DFT results

CsZnBr3 (space group P63/mmc) was studied in PBE (remark: doubtful), where its reciprocal of the direction-averaged inverse hole effective mass equals 1.706 m₀.

Within PET-MAD-S 1.6 (machine-learned potential), tetragonal Zn2InCd3Pt2 (space group I4mm) is found to have an aggregate shear-wave velocity VS of 1.374 km s⁻¹ and an elastic Debye temperature θD of 178.0 K.

Within PBEsol, orthorhombic Bi2Se2S (space group Pnma) is found to have a highest Gamma-point phonon wavenumber of the calculated cell of 246.6 1/cm.

Within PBEsol, rhombohedral ZnMgGe2O6 (space group R3) is found to have an atomic volume of 10 Å^3/atom.

Within MACE-MPA-0 (machine-learned potential), spinel Al2CdS4 is found to have an E_f of -1.0 eV per atom.

Within HSE06@PBE, a neutral Si-on-Ge antisite in GeSiN2O (space group Cc) (30-atom cell) is found to have a calculated max. energy gap near EF of 5.638 eV and a calculated energy of the lowest unoccupied state relative to the highest occupied state of 5.638 eV.

The (101) surface plane of tetragonal PtS (6.0 Å film) was studied in PET-OMat-S (machine-learned potential), where its surface energy per unit area equals 0.6 J m-2.

rhombohedral AgSbO3 (space group R-3c) was studied in PBEsol (remark: doubtful: it includes the strain energy of another functional's geometry), where its E_f equals -0.9 eV per atom.

An isolated sheet of monoclinic MoTe2 (space group P21/m) (1 layer) was studied in rev-vdW-DF2, where its DOS within ~0.2 eV of EF equals 0.257 states/eV per atom.

rocksalt ScC (space group Fm-3m) was studied in PBEsol, where its atomic volume equals 12 Å^3/atom.

The (11-20) surface of TlNaF2 (space group R-3m) (5.2 Å film) was studied in LDA, where its surface energy per unit area equals 0.5 J m-2.

The (11-20) surface of Zn2SeTe (space group R3m) (6.3 Å film) was studied in HSE06@PBE, where its calculated bandgap energy equals 2.5 eV. When bulk ZnSe0.5Te0.5 (alloy, F-43m) is measured, the band gap is 2.12 eV.

Within PBE, the (10-10) surface plane of trigonal Ti3CN2 (space group P-3m1) (7.9 Å film) is found to have a mean NN distance of 1.986 Å, an extent of the slab's atomic coordinates along the surface normal of 6.606 Å and a shortest interatomic distance d_min of 1.895 Å.

Within r2SCAN, orthorhombic SnTiS4 (space group Imma) (remark: doubtful: it includes the strain energy of another functional's geometry) is found to have an E_f of -0.9 eV per atom.

Within HSE06@PBE, the (11-20) surface plane of wurtzite InP (space group P63mc) (8.4 Å film) is found to have an ionization potential (IP) of 5.8 eV. As measured, InP (F-43m) has an ionisation energy of 5.7 eV (photoemission threshold).

Within PBE, the (100) surface plane of tetragonal HfGeO4 (space group I-4m2) (7.7 Å film) is found to have an EA of 4.0 eV.

The Ba_Rb defect in cubic CdRbF3 (space group Pm-3m) (1 in 8) was studied in r2SCAN (remark: doubtful), where its energy of substitution equals -1.1 eV.

B substituting for C in Mo3Al2C (space group P4132) (1 in 4) was studied in PBE (remark: doubtful: it includes the strain energy of another functional's geometry), where its energy of substitution equals -0.2 eV.

The (001) surface plane of cubic AlMg (space group Fd-3m) (6.4 Å film) was studied in PBEsol, where its vacuum work function equals 4.0 eV.

Within PBEsol, the Zn_Ga defect in monoclinic Al3Ga2InP6 (space group Cm) (1 in 6) is found to have a cell length a of 6.773 Å, a lattice constant b of 11.69 Å, a lattice constant c of 6.775 Å, an average nearest-neighbor distance at the 4-coordinate dopant site of 2.342 Å and a per-atom volume change ΔV/V0 of -0.216 %.

The (100) surface plane of orthorhombic NiPtGeSi (space group Pmn21) (5.3 Å film) was studied in PBE, where its vacuum work function equals 4.4 eV.

Within PET-OMat-S (machine-learned potential), tetragonal Ga2PN (space group P-4m2) is found to have an atomic volume of 16 Å^3/atom.

tetragonal Al2Cu2Ti3 (space group I4mm) was studied in PBEsol, where its DOS within ~0.4 eV of EF equals 0.691 states/eV per atom.

Within PBE, A15 GaV3 (remark: doubtful) is found to have a DOS within ~0.4 eV of EF of 1.467 states/eV per atom and a spin polarisation of the electronic states near the Fermi level of -5.66 %.

The (110) surface of zinc-blende GaP (space group F-43m) (9.6 Å film) was studied in HSE06@PBE, where its calculated bandgap energy equals 1.6 eV. As measured, bulk GaP (F-43m) has a band gap of 2.26 eV (300 K).

Within PBEsol, the (11-20) surface plane of rhombohedral SnCdPAs (space group R3m) (6.4 Å film) is found to have a mean NN distance of 2.545 Å, an extent of the slab's atomic coordinates along the surface normal of 5.015 Å and a shortest interatomic distance d_min of 2.498 Å.

Within CHGNet 0.3.0 (machine-learned potential), tetragonal NbMoO4 (space group P-421m) (remark: doubtful: it relaxed to a cell whose proportions differ from the given one's by over 8%) is found to have a bulk modulus K of 172 GPa.

The neutral V_Zr defect (site 3 of 3) in trigonal Zr3CN2 (space group P-3m1) (36-atom cell, from the pure elements) was studied in PET-MAD-S 1.6 (machine-learned potential), where its defect formation enthalpy ΔHf equals 3.1 eV.

B6N3As2P (space group P31m) was studied in LDA, where its E_f equals -0.2 eV per atom.

The I_S defect (site 1 of 3) in trigonal ordered PtS0.75Se1.25 (space group P3m1) (1 in 9) was studied in r²SCAN+D3(BJ), where its cell length a equals 3.674 Å, its lattice constant c equals 21.27 Å, its average nearest-neighbor distance at the 3-coordinate dopant site equals 2.771 Å and its per-atom volume change ΔV/V0 equals 3.137 %.

The (11-20) surface plane of hexagonal Cs2GeCS (space group P-6m2) (3.6 Å film) was studied in PBE+D3(BJ) (remark: doubtful), where its DOS within ~0.2 eV of EF equals 1.435 states/eV per atom.

The (110) surface plane of monoclinic CuNi (space group C2/m) (4.7 Å film) was studied in WC, where its magnetic moment equals 0.2 μB per atom.